DFT results

Within DFT (r2SCAN), CaSr2InO (space group No. 123) is found to have a volume of 26 Å³/atom. wurtzite magnesium telluride (at a pressure of 1 GPa) was studied in sX-LDA, where its volume equals 31 Å³/atom. In the lab, MgTe (P63mc) at ambient pressure shows a volume of 33.00 Å³/atom (diffraction). BeZnSe2 (space group No. 156) (-1.5% strain applied along the [0001] axis) was studied in OFR2, where its volume equals 20 Å³/atom. GaAlBP3 (space group C2221) was studied in DFT-LDA, where its volume equals 17 Å³/atom. Ta3Sn (space group Pm-3n) (-1.2% biaxial strain in the (001) plane) was studied in vdW-DF3-opt1, where its volume equals 18 Å³/atom. As measured, unstrained Ta3Sn (Pm-3n) has a volume of 18.36 Å³/atom (diffraction). Within DFT-LDA, NiAs-type aluminum arsenide (space group No. 194) (-2.4% equibiaxial strain in (0001)) is found to have a volume of 17 Å³/atom. In the lab, unstrained AlAs (F-43m) shows a volume of 22.67 Å³/atom (diffraction). Within DFT (PBEsol), PdZn3 (space group No. 139) is found to have a volume of 14 Å³/atom. Within DFT (r2SCAN), KCdP (space group No. 187) is found to have a volume of 28 Å³/atom. Within r2SCAN+rVV10, Ti4NbCo3 (space group No. 123) (remark: doubtful: the cells may be in different spin or electronic states, so their differences needn't come from the stated change) is found to have a volume of 14 Å³/atom. Al2SSe2 (space group I41md) was studied in MACE-MPA-0 (machine-learned potential), where its volume equals 28 Å³/atom. Within PET-MAD-S 1.6 (machine-learned potential), Sc2Zr2Si3GeAs4 (space group Fmm2) is found to have a volume of 19 Å³/atom. Ta2NbCo6Cu3 (space group No. 71) was studied in PET-OMat-S (machine-learned potential), where its volume equals 13 Å³/atom. Within PET-OMat-S+D3(BJ) (machine-learned potential), cadmium oxide (space group No. 160) is found to have a volume of 17 Å³/atom. As measured, CdO (Fm-3m) has a volume of 12.95 Å³/atom (diffraction). Within PET-OMAD-S (machine-learned potential), YAu2Al3 (space group No. 191) is found to have a volume of 18 Å³/atom. ReGe (space group P213) was studied in DFT-LDA, where its volume equals 14 Å³/atom. CuInSn (space group No. 166) was studied in GAM, where its volume equals 23 Å³/atom.